DFT results

At the PET-MAD-S 1.6+D3(BJ) (machine-learned potential) level, BaCl₄F₂Si [I4/mmm] shows a volume of 29.1 Å^3/atom.
According to AM05, PtTiZr [P4/nmm] has a volume of 17.5 Å^3/atom.
At the DFT-PBEsol level, AlGa₂InSb₄ [P3m1] shows a volume of 30.2 Å^3/atom.
At the DFT-PBEsol level, Al₃Cu₄W [I4/mmm] shows a volume of 13.0 Å^3/atom.
At the HSE12s level, Au₃CuMg₂Y₂ [I4mm] shows a volume of 20.3 Å^3/atom.
According to MACE-MPA-0 (machine-learned potential), Ag₂RhTi [I4/mmm] (pressurized to 4.5 GPa) has a volume of 15.5 Å^3/atom.
At the AM05 level, Cd2HgZnTe4 [P-4m2] shows a volume of 33.5 Å^3/atom.
At the HSEsol level, Pt₃Ti₂ [C2/m] shows a volume of 14.9 Å^3/atom.
At the DFT (LDA) level, NiP₂Y [I4̄m2] shows a volume of 15.8 Å^3/atom.
At the SevenNet-l3i5 (machine-learned potential) level, Al₃Fe₂Ru [P4/mmm] shows a volume of 12.3 Å^3/atom.
At the PET-OMAD-S (machine-learned potential) level, CsNaS [P4₂/mmc] shows a volume of 35.4 Å^3/atom. Experimentally, CsNaS (P4/nmm) has a volume of 30.43 Å³/atom (diffraction).
At the rVV10 level, SnSi2Ge3 [Cm] shows a volume of 25.1 Å^3/atom.
At the PET-OMat-S (machine-learned potential) level, L12 InPt₃ (+2.4% axial strain in the [001] direction) shows a volume of 16.7 Å^3/atom. When unstrained InPt3 (Pm-3m) is measured, the volume is 15.86 Å³/atom (diffraction).
At the MACE-MPA-0 (machine-learned potential) level, Ba2Sb2Se5 [P21/c] shows a volume of 33.8 Å^3/atom.
At the DFT (LDA) level, S₂SeSr₃ [P3̄m1] shows a volume of 26.7 Å^3/atom.
At the DFT (r2SCAN) level, LiTiNO [Pmmn] shows a volume of 9.1 Å^3/atom.
At the OFR2 level, FH₄K₅ [R3̄m] shows a volume of 20.9 Å^3/atom.
According to DFT (LDA), AlN₄ScY₂ [R3̄m] has a volume of 11.8 Å^3/atom.
According to DFT-PBEsol, Ir₃Pd [R3̄m] has a volume of 14.2 Å^3/atom.
According to DFT (r2SCAN), AlNaO₄Zr [I4̄] has a volume of 16.3 Å^3/atom.
At the PET-OMAD-S (machine-learned potential) level, Al₇Cu [P1̄] shows a volume of 15.4 Å^3/atom.
According to r2SCAN+rVV10, CuPdSc₂ [P4/mmm] has a volume of 17.3 Å^3/atom.
At the hybrid DFT (HSE06) level, BaAg3Si [R3m] shows a volume of 24.2 Å^3/atom.
According to DFT (r2SCAN), Ga₁₂Mn [Im3̄] (remark: doubtful) has a volume of 17.0 Å^3/atom.
According to PET-OMAD-S (machine-learned potential), BaRh₂Zn [R3̄m] has a volume of 23.0 Å^3/atom.
According to PET-MAD-S 1.6 (machine-learned potential), Al3AsTe2 [C2/m] has a volume of 22.3 Å^3/atom.
According to r2SCAN+D3(BJ), Pt₃STe₅ [R3] has a volume of 23.9 Å^3/atom.
At the r2SCAN+rVV10 level, Nb₂S [P4/nmm] shows a volume of 17.4 Å^3/atom.
According to PET-MAD-S 1.6 (machine-learned potential), Cd₂SeTe [R3̄m] has a volume of 25.5 Å^3/atom.
At the DFT-PBEsol level, AlIn₄PSb₄ [R3m] shows a volume of 31.6 Å^3/atom.
According to DFT (LDA), In2Ga2PAs3 [Pmm2] has a volume of 24.2 Å^3/atom.
According to optB88-vdW, Li₂PbSe₃Sn [Cm] has a volume of 25.9 Å^3/atom.